Calculated properties

Within r2SCAN, an atomically thin sheet of aluminium monotelluride (AlTe) is found to have a lattice parameter along the a axis of 4.106 angstrom, a length of lattice vector b of 23.75 angstrom, a mean NN distance of 2.610 angstrom, a vertical distance between the top and bottom atoms of 5.639 angstrom and an average nearest-neighbor distance around Te (CN = 3) of 2.683 angstrom.

The N_C defect in cubic Mn23C6 (manganese carbide) [Fm-3m, #225] (1 in 6) was studied in PBEsol (remark: doubtful), where its lattice parameter along the a axis equals 10.24 angstrom, its average nearest-neighbor distance at the 8-coordinate dopant site equals 2.026 angstrom and its ΔV_atom/V_atom equals -0.029 %.

Within r2SCAN, the Ir_Cr defect in C40 chromium disilicide [P6_222, #180] (1 in 9) is found to have a lattice parameter along the a axis of 4.382 angstrom, a unit cell dimension c of 6.382 angstrom, an average nearest-neighbor distance at the 10-coordinate dopant site of 2.555 angstrom and a ΔV_atom/V_atom of 2.096 %.

InAl3Te4 [P63mc] was studied in r²SCAN+D3(BJ), where its lattice parameter along the a axis equals 4.130 angstrom and its unit cell dimension c equals 35.01 angstrom.

Within r2SCAN, the Nb_Zn defect in wurtzite zinc(II) sulfide [P6_3mc, #186] (1 in 18) is found to have a lattice parameter along the a axis of 3.833 angstrom, a unit cell dimension c of 6.241 angstrom, an average nearest-neighbor distance at the 4-coordinate dopant site of 2.469 angstrom and a ΔV_atom/V_atom of 1.376 %.

Within r2SCAN, the In_Si defect in hexagonal W4C3Si [P6_3/mmc, #194] (25% In) is found to have a lattice parameter along the a axis of 3.137 angstrom, a unit cell dimension c of 22.48 angstrom, an average nearest-neighbor distance at the 6-coordinate dopant site of 3.024 angstrom and a ΔV_atom/V_atom of 3.340 %.

The As_Se defect (next to 3 Ba, 1 Ca and 2 Sn) in monoclinic Ba2CaSnSe4 (barium calcium tin selenide) [P2/m, #10] (1 in 16) was studied in r2SCAN, where its lattice parameter along the a axis equals 7.716 angstrom, its length of lattice vector b equals 4.474 angstrom, its unit cell dimension c equals 7.768 angstrom, its average nearest-neighbor distance at the 6-coordinate dopant site equals 3.107 angstrom and its ΔV_atom/V_atom equals -0.256 %.

Within r2SCAN, tetragonal TaNb2Rh3 intermetallic [P4/mmm, #123] is found to have a lattice parameter along the a axis of 2.855 angstrom and a unit cell dimension c of 11.50 angstrom.

Within r2SCAN, the Pb_Li defect in cubic Cs2LiTlCl6 (cesium lithium thallium chloride) [Fm-3m, #225] (1 in 4) is found to have a lattice parameter along the a axis of 10.64 angstrom, an average nearest-neighbor distance at the 6-coordinate dopant site of 2.723 angstrom and a ΔV_atom/V_atom of 6.478 %.

Within r2SCAN, tetragonal Ti4MnIr intermetallic [P4/mmm, #123] is found to have a lattice parameter along the a axis of 3.054 angstrom and a unit cell dimension c of 9.630 angstrom.

Within PBEsol, the Be_Al defect in tetragonal copper(II) aluminate (CuAl2O4) [I4_1/amd, #141] (1 in 8) is found to have a lattice parameter along the a axis of 5.699 angstrom, a unit cell dimension c of 7.957 angstrom, an average nearest-neighbor distance at the 6-coordinate dopant site of 1.875 angstrom and a ΔV_atom/V_atom of -2.002 %.

Within r2SCAN, rhombohedral Ta2Nb2TiC5 (tantalum niobium titanium carbide) [R3m, #160] is found to have a lattice parameter along the a axis of 3.146 angstrom and a unit cell dimension c of 38.46 angstrom.

Within r2SCAN, a sheet of Nb3Br8 is found to have a lattice parameter along the a axis of 7.127 angstrom and a vertical distance between the top and bottom atoms of 3.751 angstrom.

Within r2SCAN, the Zn_In defect (site 2 of 3) in monoclinic ordered Sc0.125In0.375Ga0.5N [Pm, #6] (1 in 6) is found to have a lattice parameter along the a axis of 5.807 angstrom, a length of lattice vector b of 3.326 angstrom, a unit cell dimension c of 10.82 angstrom, an average nearest-neighbor distance at the 4-coordinate dopant site of 2.038 angstrom and a ΔV_atom/V_atom of -1.567 %.

Fe substituting for Pd in BaPdAg2In4 [R-3m] (1 in 4) was studied in r2SCAN, where its lattice parameter along the a axis equals 4.679 angstrom, its unit cell dimension c equals 31.12 angstrom, its average nearest-neighbor distance at the 8-coordinate dopant site equals 2.828 angstrom and its ΔV_atom/V_atom equals -0.162 %.

triclinic ordered MoSe1.25Te0.75 [P1, #1] was studied in r²SCAN+D3(BJ), where its lattice parameter along the a axis equals 3.387 angstrom, its length of lattice vector b equals 5.863 angstrom and its unit cell dimension c equals 13.87 angstrom.

Within r2SCAN, the Cu_Sn defect in alpha-elemental tin [Fd-3m, #227] (1 in 32) is found to have a lattice parameter along the a axis of 6.519 angstrom, an average nearest-neighbor distance at the 4-coordinate dopant site of 2.519 angstrom and a ΔV_atom/V_atom of -2.191 %.

Within r2SCAN, the Ge_Ga defect (next to 6 Cr, 4 Ga and 4 Mn) in tetragonal Cr3MnGa2 intermetallic [P4mm, #99] (1 in 8) is found to have a lattice parameter along the a axis of 2.914 angstrom, a unit cell dimension c of 8.476 angstrom, an average nearest-neighbor distance at the 14-coordinate dopant site of 2.674 angstrom and a ΔV_atom/V_atom of -0.254 %.

Within r2SCAN, trigonal Mo3Ta2C2N3 [P3m1, #156] is found to have a lattice parameter along the a axis of 5.844 angstrom and a unit cell dimension c of 14.21 angstrom.

Ti substituting for Zr in Hf2ZrNbN4 [P-6m2] (1 in 4) was studied in r2SCAN, where its lattice parameter along the a axis equals 3.089 angstrom, its unit cell dimension c equals 10.96 angstrom, its average nearest-neighbor distance at the 6-coordinate dopant site equals 2.221 angstrom and its ΔV_atom/V_atom equals -1.254 %.

Within r2SCAN, the Hg_Cu defect in tetragonal ordered CuGa0.5Al0.5Te2 [I-42m, #121] (1 in 8) is found to have a lattice parameter along the a axis of 6.137 angstrom, a unit cell dimension c of 12.01 angstrom, an average nearest-neighbor distance at the 4-coordinate dopant site of 2.804 angstrom and a ΔV_atom/V_atom of 3.190 %.

Within r2SCAN, the Mn_Sn defect in rhombohedral ScSnO2 (scandium tin oxide) [R-3m, #166] (1 in 7) is found to have a lattice parameter along the a axis of 3.188 angstrom, a unit cell dimension c of 19.77 angstrom, an average nearest-neighbor distance at the 2-coordinate dopant site of 2.023 angstrom and a ΔV_atom/V_atom of -2.517 %.

Within PBEsol, monoclinic Co7NiB8 (cobalt nickel boride) [Pm, #6] is found to have a lattice parameter along the a axis of 5.176 angstrom, a length of lattice vector b of 3.020 angstrom and a unit cell dimension c of 7.741 angstrom.

The Ge_In defect in CuAu-ordered copper indium disulfide [P-4m2, #115] (1 in 8) was studied in r2SCAN, where its lattice parameter along the a axis equals 3.928 angstrom, its unit cell dimension c equals 5.477 angstrom, its average nearest-neighbor distance at the 4-coordinate dopant site equals 2.450 angstrom and its ΔV_atom/V_atom equals -0.406 %.

Within r2SCAN, L12 TaRh3 [Pm-3m] is found to have a lattice parameter along the a axis of 3.864 angstrom, a ρ of 14.10 g/cm3, a mean NN distance of 2.732 angstrom and a minimum nearest-neighbour distance of 2.732 angstrom. When TaRh3 (Pm-3m) is measured, a = 3.86 Å (L1_2).

Within r²SCAN+D3(BJ), the Cl_S defect (site 1 of 4) in trigonal Zr2TiVS8 (zirconium titanium vanadium sulfide) [P-3m1, #164] (1 in 24) (remark: doubtful: the cells may differ in a second way, such as a distortion that only some of them made, so their differences needn't come from the stated change) is found to have a lattice parameter along the a axis of 3.533 angstrom and a ΔV_atom/V_atom of 1.096 %.

Sr substituting for La in LaCoC [P42/mmc] (1 in 8) was studied in PBEsol, where its lattice parameter along the a axis equals 3.618 angstrom, its unit cell dimension c equals 7.663 angstrom, its average nearest-neighbor distance at the 4-coordinate dopant site equals 2.669 angstrom and its ΔV_atom/V_atom equals 0.289 %.

Within r2SCAN, the Au_Ag defect in cubic Hf2AgS4 (hafnium silver sulfide) [Fd-3m, #227] (25% Au) is found to have a lattice parameter along the a axis of 10.63 angstrom, an average nearest-neighbor distance at the 4-coordinate dopant site of 2.453 angstrom and a ΔV_atom/V_atom of -0.291 %.

monoclinic ordered ZnSiAs1.5Sb0.5 [C2, #5] was studied in r2SCAN, where its lattice parameter along the a axis equals 12.49 angstrom, its length of lattice vector b equals 5.718 angstrom and its unit cell dimension c equals 5.745 angstrom.

BaPdCuGa [R3m] was studied in r2SCAN, where its lattice parameter along the a axis equals 4.392 angstrom, its unit cell dimension c equals 16.79 angstrom, its ρ equals 6.698 g/cm3, its mean NN distance equals 2.704 angstrom and its minimum nearest-neighbour distance equals 2.556 angstrom.

Within r2SCAN, the In_Sn defect in cubic CaSnF6 (calcium tin fluoride) [Fm-3m, #225] (1 in 4) is found to have a lattice parameter along the a axis of 8.500 angstrom, an average nearest-neighbor distance at the 6-coordinate dopant site of 2.057 angstrom and a ΔV_atom/V_atom of 1.979 %.

Within r2SCAN, orthorhombic SrGa2Te4 (strontium gallium telluride) [Cccm, #66] is found to have a lattice parameter along the a axis of 6.774 angstrom, a length of lattice vector b of 11.79 angstrom, a unit cell dimension c of 11.85 angstrom, a ρ of 5.173 g/cm3, a mean NN distance of 2.756 angstrom and an average nearest-neighbor distance around Sr (CN = 8) of 3.507 angstrom. Measurements on it find a = 6.74, b = 11.621, c = 11.634 Å (diffraction, on the paper's own axes).